Calculated properties

PBEsol run on Pt13Ni3 (Amm2) finished: lattice parameter along the a axis = 7.683 Å, lattice constant b = 7.696 Å, unit cell dimension c = 7.738 Å
r2SCAN run on KAgCdS2 (P2/c), neutral Cd interstitial, 30-atom cell, from the pure elements finished: defect formation enthalpy ΔH_f = 1.70 eV
PBEsol run on Pt3Co (R-3m) finished: net spin moment = 0.70 μB per atom [experiment: Co0.25Pt0.75 (Pm-3m): saturation moment per atom 0.61 μB]
PBEsol run on Sc7Te (Cmcm), Cl substituting for Te, 1 in 4 (remark: doubtful: it relaxed to a cell whose proportions differ from the given one's by over 8%) finished: ΔE_sub = 0.32 eV
r2SCAN run on LaYSbBi (R3m), Se substitutional on Sb, 1 in 7 finished: lattice parameter along the a axis = 4.534 Å, unit cell dimension c = 22.17 Å, average distance from the impurity site to the 6 nearest atoms = 3.156 Å, relative change in volume per atom = -1.400 %
PBEsol run on ZnCuHf (P-6m2) finished: ΔE_f = -0.19 eV atom⁻¹
r2SCAN run on IrCo2Fe13 (P4/mmm) finished: longitudinal wave velocity of the polycrystalline aggregate = 5.896 km/s, transverse elastic wave velocity in the polycrystal = 3.158 km/s, Debye characteristic temperature from elastic data = 460.8 K
GFN1-xTB (tight binding) run on NbSe2 (P63/mmc) finished: density of states N(E) averaged over approximately E_F ± 0.4 eV = 1.004 states/eV per atom
r2SCAN+SOC run on AgAl6 (R-3m), Li substituting for Ag, 1 in 4 finished: ΔE_sub = -0.42 eV
r2SCAN run on LuYO3 (R-3) finished: effective mass of electrons = 0.47 m0
r2SCAN run on TiCoAl (Cmcm), (001) surface, 10.0 Å film finished: mean nearest-neighbour (NN) spacing = 2.388 Å, film thickness measured between the outermost atomic centers = 8.213 Å, closest atom–atom distance = 2.297 Å
PBEsol run on Ga4AlP2As3 (Imm2), Te substituting for As (site 2 of 3), 1 in 15 (remark: doubtful) finished: ΔE_sub = 0.99 eV
PBEsol+DMFT run on Sn3VS6Se2 (P2/m), In substitutional on Sn (site 2 of 3), 1 in 6 finished: largest screened d-shell local moment in the paramagnetic phase = 0.686 Bohr magnetons, max. instantaneous d moment = 1.852 Bohr magnetons
PBEsol run on NiRh3 (100) (I4/mmm), 5.6 Å film finished: mean nearest-neighbour (NN) spacing = 2.560 Å, film thickness measured between the outermost atomic centers = 3.604 Å, closest atom–atom distance = 2.529 Å
GAM run on Pd2ZrSi2 (010) (Cmc21), 5.6 Å film finished: calculated electronic band gap = 0.00 eV
r2SCAN run on AlV2N (11-20) (R-3m), 8.6 Å film finished: mean nearest-neighbour (NN) spacing = 2.128 Å, film thickness measured between the outermost atomic centers = 7.437 Å, closest atom–atom distance = 1.860 Å
PET-OMat-S (machine-learned potential) run on PtIrTe6 (R-3) finished: ΔE_f = -0.22 eV atom⁻¹
PET-OMat-S (machine-learned potential) run on Pd3Se2 (R32) finished: bulk elastic modulus = 90 GPa
r2SCAN run on ScAl4As3Se3 (Pmm2) finished: Debye characteristic temperature from elastic data = 264.0 K
r2SCAN run on InAsS3, nanosheet finished: lattice parameter along the a axis = 3.697 Å, lattice constant b = 6.365 Å, thickness d from the bottommost to the topmost atom = 6.361 Å
r2SCAN+D3(BJ) run on Al5ScN6 (10-10) (P31m), 9.6 Å film finished: IP = 6.11 eV
PBEsol run on FeCo (P4mm), Mn substitutional on Co (site 3 of 4), 1 in 16 finished: density of states N(E) averaged over approximately E_F ± 0.4 eV = 0.866 states/eV per atom, spin polarization P close to the Fermi level = -38.70 %, total spin moment m_s of the cell = 70.24 Bohr magnetons, maximum atom-resolved spin moment = 2.703 Bohr magnetons
r2SCAN run on AlIn2As2Sb (Cm) finished: ΔE_f = -0.37 eV atom⁻¹
PBEsol run on SnKH (100) (Ama2), 9.3 Å film finished: surface formation energy = 0.45 J m-2